Co6TiSiGe5 (P6mm, #183) by SevenNet-l3i5 (machine-learned potential) -> elastic constant C44 59.78 GPa, Poisson's ratio (Hill average) 0.325, longitudinal speed of sound in a polycrystal 5.831 km/s, transverse speed of sound in a polycrystal 2.967 km/s, elastic Debye temperature 423.2 K
AgNi3Al4 (P4/mmm, #123) by PET-OMat-S (machine-learned potential) -> elastic constant C44 76.44 GPa, Poisson's ratio (Hill average) 0.320, longitudinal speed of sound in a polycrystal 5.826 km/s, transverse speed of sound in a polycrystal 2.999 km/s, elastic Debye temperature 424.0 K
TiNbC2 (P4/mmm, #123) by SevenNet-0 (machine-learned potential) -> elastic constant C44 100.4 GPa, Poisson's ratio (Hill average) 0.293, longitudinal speed of sound in a polycrystal 8.543 km/s, transverse speed of sound in a polycrystal 4.623 km/s, elastic Debye temperature 693.1 K
Cs2Na2PBr (P4mm, #99) by PET-MAD-S 1.6 (machine-learned potential) -> elastic constant C44 6.60 GPa, Poisson's ratio (Hill average) 0.251, longitudinal speed of sound in a polycrystal 2.845 km/s, transverse speed of sound in a polycrystal 1.641 km/s, elastic Debye temperature 165.6 K
HfZr2N3 (P-3m1, #164) by MACE-MPA-0 (machine-learned potential) -> elastic constant C44 152.1 GPa, Poisson's ratio (Hill average) 0.286, longitudinal speed of sound in a polycrystal 6.822 km/s, transverse speed of sound in a polycrystal 3.737 km/s, elastic Debye temperature 541.1 K
wurtzite AlN by PET-OMAD-S (machine-learned potential) -> elastic constant C44 104.1 GPa, Poisson's ratio (Hill average) 0.248, Vickers hardness (empirical estimate) 17.67 GPa, longitudinal speed of sound in a polycrystal 10.36 km/s, transverse speed of sound in a polycrystal 6.000 km/s, elastic Debye temperature 906.3 K; vs experiment: C44 = 118 GPa, Poisson's ratio = 0.24 (ceramic, substrate material), Knoop hardness = 1200 kgf/mm² (wurtzite, 300 K), longitudinal speed of sound = 10.79 km/s (ceramic, average over several tests, plate impact tests), transverse speed of sound = 6.4 km/s (from the single-crystal elastic constants), Debye temperature = 950 K
Al5P2As3 (R3m, #160) by PET-MAD-S 1.6 (machine-learned potential) -> elastic constant C44 37.42 GPa, Poisson's ratio (Hill average) 0.253, Vickers hardness (empirical estimate) 6.408 GPa, longitudinal speed of sound in a polycrystal 6.345 km/s, transverse speed of sound in a polycrystal 3.646 km/s, elastic Debye temperature 430.7 K
Zr2V2GeSi (P4mm, #99) by PET-OMat-S (machine-learned potential) -> elastic constant C44 90.59 GPa, Poisson's ratio (Hill average) 0.341
Zr2AuCuSi4 (P-4m2, #115) by PET-MAD-S 1.6 (machine-learned potential) -> elastic constant C44 94.78 GPa
Ni2Cu2CdGe (P-6m2, #187) by PET-OMat-S (machine-learned potential) -> elastic constant C44 10.74 GPa, Poisson's ratio (Hill average) 0.413, longitudinal speed of sound in a polycrystal 4.305 km/s, transverse speed of sound in a polycrystal 1.655 km/s, elastic Debye temperature 235.1 K
ScSb3Se2Te4 (R3m, #160) by MACE-MPA-0+D3(BJ) (machine-learned potential) -> elastic constant C44 19.02 GPa, Poisson's ratio (Hill average) 0.274
Cs4HfSnCl12 (R-3m) by PET-OMat-S (machine-learned potential) -> elastic constant C44 3.82 GPa